{"compound": "Sb2Se3", "space_group": "Pnma", "system": "sheet, 3 layers", "method": "PBE+D3(BJ)", "ionization potential [eV]": 4.97, "expt.": "Sb2Se3 (orthorhombic, Pbnm setting, Pnma): ionisation energy 5.13 eV ((100) face, XPS valence band edge and secondary electron cut-off)"}